Task: estimate the r2SCAN result for Al51Cr7Ca4 in P-3m1, #164.
Answer: mean Ca Bader volume 14.0 Å³, mean Cr Bader volume 22.5 Å³ and mean Al Bader volume 16.0 Å³

Q: What does r2SCAN give for MgZr2S4 in P2/m?
A: The absorption cross section per unit volume of a small sphere in water from 400 to 700 nm is 9.8 μm²/μm³ and the absorption cross section per unit volume of a small sphere in water from 700 to 1350 nm is 23 μm²/μm³.

Q: What does r2SCAN give for SnMgDy in I4/mmm, #139?
A: The Dy 5d PDOS per atom integrated over occupied states is 2.3, the occupied Dy 5d band centre relative to EF is -1.76 eV, the Sn 5s PDOS per atom integrated over occupied states is 1.5, the occupied Sn 5s band centre relative to EF is -7.49 eV, the Sn 5p PDOS per atom integrated over occupied states is 3.5 and the occupied Sn 5p band centre relative to EF is -2.13 eV.

Q: What does HSE06 give for Mo2Ag3O8 in Cmce, #64?
A: The computed E_gap is 0.00 eV.

Task: estimate the r2SCAN result for CsMnHfS3 in Cmcm.
Answer: saturation magnetization 0.31 T and degree of spin polarisation at the Fermi energy -100 %

Task: estimate the r2SCAN result for KBaPdF6 in Cm.
Answer: b-axis hole effective mass 12 m_0

Task: estimate the r²SCAN+rVV10 result for Bi2Y6Sb3Te in C2/m, #12 (remark: metallic, and in good metals electrons carry most of the heat).
Answer: K/μ 1.59, longitudinal acoustic velocity 4.22 km/s, S-wave velocity VS 2.47 km/s, mean sound speed 2.74 km/s, Debye temperature 262 K and minimum lattice thermal conductivity 0.53 W/mK

Q: What does r2SCAN give for IrRhTa in P63/mmc, #194?
A: The modulus of rigidity (G) is 110 GPa, the Young's modulus of elasticity is 293 GPa, the transverse contraction ratio is 0.34, the mass density is 17.4 g/cm^3, the bulk modulus of elasticity is 297 GPa and the universal elastic anisotropy index is 0.55.

Q: What does r²SCAN+rVV10 give for CsNpSeS in P-3m1?
A: The hole effective density of states (Nv) at 300 K is 3.3e+19 per cm³, the splitting between the top valence band and the next same-spin band is 0.00 eV and the ΔE to VB top of opposite spin is 2.07 eV.

Q: What does r²SCAN+rVV10 give for C12H10N4O6 in C2/c, #15?
A: The density of states effective mass for electrons is 5.8 m_0, the conduction band effective density of states Nc at 300 K is 3.5e+20 per cm³, the energy of the next conduction band above the lowest one is 0.00 eV, the hole eff. mass is 18 m_0, the m*_DOS,h is 14 m_0 and the hole effective density of states (Nv) at 300 K is 1.3e+21 per cm³.

Q: What does r2SCAN give for Pd9Zr2Sb in P4/mmm, #123?
A: The heat of formation is -0.69 eV/atom.

Q: What does r2SCAN give for SrBi2ZrO6 in R3?
A: The Sr-site Vzz is 7.33 ×10²¹ V/m², the strontium electric field gradient (EFG) asymmetry parameter is 0.00, the size of the Sr NMR quadrupolar coupling CQ is 54.0 MHz, the highest NQR transition frequency for Sr is 9.00 MHz, the Zr-site Vzz is 6.81 ×10²¹ V/m² and the zirconium electric field gradient (EFG) asymmetry parameter is 0.00.

Task: estimate the HSE06 result for SnPd2Mg2 in P4/mbm, #127.
Answer: computed E_gap 0.00 eV

Q: What does r²SCAN+rVV10 give for Ba3BiN in P63/mmc?
A: The mean Ba Bader volume is 29.6 Å³, the mean Bi Bader volume is 61.1 Å³ and the mean N Bader volume is 17.7 Å³.

Q: What does r2SCAN give for GaCr8Ta3 in P3m1, #156?
A: The DOS at the Fermi level is 0.51 per eV per atom.

Q: What does r2SCAN give for Sn2AuLa2 in C2/m, #12?
A: The partial DOS of La 5d states at EF per eV and La atom is 0.59, the partial DOS of La 4f states at EF per eV and La atom is 0.067, the partial DOS of Au 5d states at EF per eV and Au atom is 0.057, the partial DOS of Sn 5s states at EF per eV and Sn atom is 0.022 and the partial DOS of Sn 5p states at EF per eV and Sn atom is 0.23.

Task: estimate the r²SCAN+rVV10 result for RbKAuSb in Ama2.
Answer: heat of formation -0.57 eV/atom

Q: What does r2SCAN give for IrRhRuTi in Pmmm, #47 (remark: metallic, and in good metals electrons carry most of the heat)?
A: The K/μ is 1.98, the longitudinal acoustic velocity is 5.98 km/s, the S-wave velocity VS is 3.28 km/s, the mean sound speed is 3.66 km/s, the Debye temperature is 451 K and the minimum lattice thermal conductivity is 1.2 W/mK.

Q: What does r2SCAN give for Ga5Ag2 in C2/m, #12?
A: The heat of formation is 0.11 eV/atom.

Task: estimate the r2SCAN result for Zn2Sn3O8 in C2/m.
Answer: stiffness coefficient c46 -32.6 GPa

Task: estimate the r2SCAN result for GaNiSr in C2/m, #12.
Answer: partial DOS of Sr 4d states at EF per eV and Sr atom 0.42, partial DOS of Ni 3d states at EF per eV and Ni atom 0.59, partial DOS of Ga 4s states at EF per eV and Ga atom 0.049 and partial DOS of Ga 4p states at EF per eV and Ga atom 0.58

Task: estimate the r2SCAN result for Hg2CuSrF8 in P-1, #2.
Answer: volume per atom 14.3 Å^3/atom

Q: What does r2SCAN give for Au2CuPd2 in C2/m, #12?
A: The nearest-neighbour Cu–Au distance is 2.69 Å and the nearest-neighbour Pd–Cu distance is 2.69 Å.

Task: estimate the r²SCAN+rVV10 result for BiAlSCl4 in I-4.
Answer: volume per atom 27.3 Å^3/atom
In experiments on BiAlSCl4 (I-4), the volume is 27.54 Å³/atom (diffraction).

Q: What does r²SCAN+SOC give for SnSr2Se4 in P21/c, #14?
A: The hole-band spin splitting is 0.00 meV, the valence-band spin-splitting coefficient α is 0.00 eV Å, the spin splitting of the conduction band is 0.00 meV and the conduction-band spin-splitting coefficient α is 0.00 eV Å.

Task: estimate the HSE06 result for V4O5F7 in P1, #1.
Answer: largest magnitude of the magnetisation integrated over one V-centred atomic sphere 0.79 μB and largest magnitude of the magnetisation integrated over one O-centred atomic sphere 0.13 μB

Q: What does r²SCAN+U give for Mn2BaO4 in P21/m, #11?
A: The splitting between the top valence band and the next same-spin band is 0.28 eV.

Q: What does r2SCAN give for Sr2In2Ge3 in C2/m?
A: The worst-axis ρ0λ is 85.0 ×10⁻¹⁶ Ω m².

Q: What does r²SCAN+rVV10 give for Ta2Rb3AsS11 in Cc, #9?
A: The avg. Bader charge (Rb) is 0.84 e, the avg. Bader charge (Ta) is 2.10 e, the avg. Bader charge (As) is 0.77 e and the avg. Bader charge (S) is -0.68 e.

Q: What does r2SCAN give for NiCoW in Imm2, #44?
A: The worst-axis ρ0λ is 29.6 ×10⁻¹⁶ Ω m².

Q: What does r²SCAN+U give for NiLiK3O4 in C2/c, #15?
A: The volume per atom is 15.2 Å^3/atom.

Q: What does r²SCAN shifted to the HSE06 gap give for InBe2NaF8 in C2/m, #12?
A: The photon energy at which the direct absorption coefficient reaches 1 μm⁻¹ is 7.42 eV, the computed optical absorption onset relative to Eg is 0.54 eV, the photon energy at which the direct absorption coefficient reaches 10 μm⁻¹ is 8.50 eV, the optical absorption coefficient for vertical transitions at a wavelength of 589 nm is 0.00 per μm and the limiting efficiency of a 0.5-micrometre-thick solar cell based on the direct absorption spectrum is 0.0 %.